DFT results

Within HSE06 hybrid DFT, BiSbTeSe2 [R3m] is found to have a theoretical E_g (direct) of 1.04 eV. When BiSbTeSe2 (alloy, R-3m) is measured, the band gap is 0.16 eV (300 K, onset of infrared transmittance).
VScLiO₄ [Imma] was studied in r²SCAN+U, where its mean atomic volume equals 11.0 A^3/atom.